Within GGA-PBE, AgInP2Se6 (P-31c) is found to have a magnetic moment per atom of 0.00 μB/atom.
Within r²SCAN, KNaPdAs2 (Cmcm) is found to have an average volume per atom of 24.6 Å3/atom.
WMoF6 (Pmna) was studied in r2SCAN+U, where its magnetic moment per atom equals 0.00 μB/atom.
Within r²SCAN, LuRu2CP (Cmcm) is found to have an average volume per atom of 14.2 Å3/atom.
Within r2SCAN+rVV10, β-SnF2 (P212121) is found to have a computed band gap of 3.62 eV.
Within r2SCAN+rVV10, MnInCl3 (R-3) is found to have a ΔEf of -1.37 eV atom⁻¹.
Experiment gives UPdSi (Pnma) an ordered moment of 1.4 μB (for U, at 3.5 K, by neutron diffraction, on a powder). UPdSi (Pnma) was studied in GGA-PBE, where its maximum on-site magnetic moment equals 1.81 μ_B, its μ0M equals 0.42 T, its Fermi-level spin polarization magnitude equals 89 % and its energy of the lowest non-ferromagnetic order relative to the ferromagnetic state equals 5 meV per magnetic atom.
Within a study of an altermagnet's splitting in HSE06 (with r2SCAN+U's k-mesh correction), Cr2ClF5 (I41md) is found to have an average altermagnetic spin splitting (HSE06) of 0.044 eV.